formula & space group & system & method & remark & highest phonon wavenumber at q = 0 (without LO–TO splitting) [cm⁻¹] & experiment \\
\hline
In3GaAsSb3 & Pm & - & DFT-PBEsol & without LO-TO splitting & 208 & - \\
AlBN2 & Pmn21, #31 & biaxial ε∥ = -1%, (001) plane & DFT-PBEsol & without LO-TO splitting & 1020 & - \\
CCl2F2 (Freon 12) & Fdd2, #43 & at 6 gigapascals & rVV10 & without LO-TO splitting & 1028 & - \\
V2ScYO8 & I-4, #82 & - & DFT-PBEsol & without LO-TO splitting & 826 & - \\
Sn5Mg & P-62m, #189 & - & DFT-PBEsol & without LO-TO splitting & 158 & - \\
Ga2Ag6Ca3Sr & R3m, #160 & - & DFT-r2SCAN & without LO-TO splitting & 186 & - \\
IrBaSiO6 & P312, #149 & - & SevenNet-l3i5 (machine-learned potential) & without LO-TO splitting & 698 & - \\
CuRu3 & Pmmm, #47 & - & DFT-r2SCAN & without LO-TO splitting & 242 & - \\
KAsF4 & C2 & - & PET-MAD-S 1.6 (machine-learned potential) & without LO-TO splitting & 608 & - \\
NbCsNa2O4 & I-42m, #121 & - & vdW-DF3-opt2 & without LO-TO splitting & 788 & - \\
BaCa2Sb2 & P-3m1 & - & DFT-r2SCAN & without LO-TO splitting & 185 & - \\
Cu2Ni & I4/mmm, #139 & - & EAM (force field) & without LO-TO splitting & 254 & - \\
RhOsFeGe & F-43m, #216 & - & HISS & without LO-TO splitting & 251 & - \\
HfZn2O4 & Cmmm, #65 & - & MACE-MPA-0 (machine-learned potential) & without LO-TO splitting & 672 & - \\
WLuO4 & P2/c, #13 & - & DFT-r2SCAN & without LO-TO splitting & 837 & - \\
Ga2Ag2S3Te & C2, #5 & (001) in-plane biaxial strain of +3%, no out-of-plane cell relaxation & DFT-PBEsol & without LO-TO splitting & 302 & - \\
HgLiKF6 & P312, #149 & - & DFT-r2SCAN & without LO-TO splitting & 463 & - \\
InN (indium mononitride) & - & -0.8% [11-20] uniaxial strain & AM05 & doubtful: the result may have an error that comes from the set-up or the analysis; without LO-TO splitting & 558 & InN (F-43m): highest zone-centre phonon 457 cm⁻¹ (film, Raman scattering) \\
AlLaNi2As2 & P-3m1 & - & DFT-PBEsol & without LO-TO splitting & 284 & - \\
PdHfBa2O6 & Fm-3m, #225 & - & DFT-r2SCAN & without LO-TO splitting & 756 & - \\
ordered RbCl0.25Br0.75 & Pm-3m, #221 & +2.4% [110] uniaxial strain & DFT-PBEsol & without LO-TO splitting & 98 & - \\
PdNi3 & Pm-3m, #221 & keeping the Ni3Fe lattice & DFT-HSE06 & without LO-TO splitting & 314 & - \\
WYN3 & Pm, #6 & - & DFT-PBEsol & without LO-TO splitting & 916 & - \\
TlNO3 (thallium mononitrate) & R3m, #160 & - & DFT-r2SCAN & doubtful: it relaxed to a cell whose proportions differ from the given one's by over 8%; without LO-TO splitting & 1354 & - \\